First-principles data

1. film of cubic zinc sulfide (110) on cubic thulium oxide (110): r2SCAN+rVV10 interface separation energy 1.51 J/m^2, shortest nearest-neighbour distance across the interface 1.95 Å, interfacial dipole 2.56 eV
2. film of trigonal tantalum hemicarbide (01-11) on tetragonal Cu2CdSiTe4(103): r2SCAN+rVV10 shortest nearest-neighbour distance across the interface 1.97 Å, interfacial dipole -0.0782 eV
3. Fddd Ag2SO4(001) on Pm-3m BaSnO3(100), fit 3: r2SCAN+rVV10 with HSE06 band edges VBM of Ag2SO4 relative to BaSnO3 0.629 eV, CBM of Ag2SO4 relative to BaSnO3 1.21 eV
4. film of cubic lanthanum monotelluride (100) on cubic tin telluride (110), lattice match 3: r2SCAN+rVV10 (remark: this method failed a lab check: work of separation) interface separation energy 1.01 J/m^2
5. cubic GeTe (space group Fm-3m): r2SCAN+D4 calculated band gap 0.12 eV [observed: GeTe (distorted rock salt, R3m): band gap = 0.6 eV]
6. orthorhombic platinum silicide (011)/tetragonal germanium dioxide (100) interface: r2SCAN+rVV10 with HSE06 band edges (remark: this method failed a lab check: a barrier's change between two metals on one substrate) n-SBH 0.313 eV, p-SBH 3.44 eV
7. tungsten digermanide deposited on cadmium selenide (10-10): r2SCAN with HSE06 band edges (remark: this method failed a lab check: a barrier's change between two contacts on one III–V crystal; this method failed a lab check: a barrier's change between two nitrides or other such compounds on Si or Ge) n-SBH 0.0181 eV, p-SBH 1.40 eV
8. cubic aluminum phosphide (111)A covered by β-BaO2H2(001): r2SCAN+rVV10 with HSE06 band edges VBM of BaO2H2 relative to AlP -3.66 eV, CBM of BaO2H2 relative to AlP 0.554 eV
9. Pnma YScO3(110) on R3m Sb2TeSe2(0001): r2SCAN+rVV10 with HSE06 band edges VBM of YScO3 relative to Sb2TeSe2 -1.22 eV, CBM of YScO3 relative to Sb2TeSe2 4.58 eV
10. film of orthorhombic ZrGeTe4(010) on cubic cadmium telluride (110): r2SCAN+rVV10 interface separation energy 0.155 J/m^2, shortest nearest-neighbour distance across the interface 3.50 Å, interfacial dipole 0.0982 eV
11. tetragonal AgLaOS(102) covered by rock-salt magnesium oxide (100): r2SCAN+rVV10 with HSE06 band edges VBM of MgO relative to AgLaOS -1.52 eV, CBM of MgO relative to AgLaOS 2.77 eV
12. Fm-3m Ba2MgWO6(110) on P213 ZrOS(110): r2SCAN+rVV10 interface separation energy 1.63 J/m^2, shortest nearest-neighbour distance across the interface 2.09 Å, interfacial dipole -1.61 eV
13. hexagonal SrAg5(11-21)/M'-GdTaO4(001) interface: r2SCAN+rVV10 with HSE06 band edges (remark: this method failed a lab check: a barrier's change between two metals on one substrate; 4f levels left out) n-SBH 0.939 eV, p-SBH 4.66 eV
14. film of orthorhombic tin monosulfide (100) on trigonal AgScSe2(10-10): r2SCAN+rVV10 interface separation energy 0.379 J/m^2, shortest nearest-neighbour distance across the interface 2.84 Å, interfacial dipole -0.756 eV
15. film of hexagonal terbium(0001) on rhombohedral indium monoselenide (0001): r2SCAN+rVV10 (remark: this method failed a lab check: work of separation) interface separation energy 1.78 J/m^2
16. film of tetragonal pentamolybdenum trisilicide (101) on rhombohedral Zr3O(0001): r2SCAN+rVV10 interface separation energy 4.46 J/m^2, shortest nearest-neighbour distance across the interface 2.51 Å, junction contact potential 0.104 eV
17. P-4m2 AlInAs2(100) [zincblende (110)] on Fd-3m Ge(100), fit 3: r2SCAN+rVV10 with HSE06 band edges VBM of AlInAs2 relative to Ge -0.659 eV, CBM of AlInAs2 relative to Ge 0.0684 eV
18. Ba3Zr2O7 (space group I4/mmm): r²SCAN E_f -3.47 eV atom⁻¹
19. orthorhombic Cs2Se3(010) covered by monoclinic zirconium triselenide (101): r2SCAN+rVV10 with HSE06 band edges VBM of ZrSe3 relative to Cs2Se3 -0.260 eV, CBM of ZrSe3 relative to Cs2Se3 -0.952 eV
20. Pd2Ge deposited on gallium antimonide (001): r²SCAN interface energy per unit area 0.552 J/m^2
21. CuAu(101) on C-terminated tungsten carbide-structured tungsten carbide (0001): r2SCAN+rVV10 work of interfacial separation per unit area 3.39 J/m^2, adhesion work (no more than twice the surface energy of the metal) 2.81 J/m^2, θ_c 0 °, interface distance d_int 1.58 Å
22. α-Ge3N4(10-10) covered by hexagonal SrTa4O11(10-12): r2SCAN+rVV10 with HSE06 band edges VBM of SrTa4O11 relative to Ge3N4 -1.06 eV, CBM of SrTa4O11 relative to Ge3N4 0.0303 eV
23. film of monoclinic cobalt monogermanide (001) on hexagonal YCuO2(10-10): r2SCAN+rVV10 (remark: this method failed a lab check: work of separation) interface separation energy 1.66 J/m^2
24. Ni(111) on CuAlO2(01−12) (delafossite structure): r2SCAN+rVV10 (remark: this method failed a lab check: a work of adhesion's change between two substrates) work of interfacial separation per unit area 1.47 J/m^2, adhesion work (no more than twice the surface energy of the metal) 1.47 J/m^2, θ_c 114 °
25. film of body-centered tetragonal indium(110) on cementite-type Cr3C(001): r2SCAN+rVV10 interface separation energy 3.00 J/m^2, shortest nearest-neighbour distance across the interface 2.65 Å, junction contact potential -0.285 eV
26. film of cubic germanium(100) on monoclinic zirconium triselenide (001): r2SCAN+rVV10 interface separation energy 0.582 J/m^2, shortest nearest-neighbour distance across the interface 2.45 Å, interfacial dipole -0.329 eV
27. film of hexagonal BaAgSb(10-12) on rhombohedral RbTmS2(10-11): r2SCAN+rVV10 interface separation energy 0.449 J/m^2, shortest nearest-neighbour distance across the interface 2.56 Å, interfacial dipole 1.60 eV
28. Sn(100) on SnO2(101) (rutile structure): r2SCAN+rVV10 with HSE06 band edges n-SBH -0.238 eV
29. BiTeCl on ZrSe3: r2SCAN+rVV10 E_b 11.6 meV Å⁻², vertical distance between the layers 3.38 Å, interfacial dipole 0.0178 eV
30. vertical WTeSe/PtSTe heterostructure of monolayers: r2SCAN+rVV10 with HSE06 band edges (remark: this method failed a lab check: barrier for holes) VBM of PtSTe relative to WTeSe 0.371 eV
31. cubic PdCu3(100)/tetragonal barium peroxide (001) interface: r2SCAN+rVV10 with HSE06 band edges (remark: this method failed a lab check: a barrier's change between two metals on one substrate) n-SBH 3.02 eV, p-SBH 0.835 eV
32. Fd-3m YIr2(100) on Pnma Sb2S3(100): r2SCAN+rVV10 shortest nearest-neighbour distance across the interface 2.42 Å, interfacial dipole -1.72 eV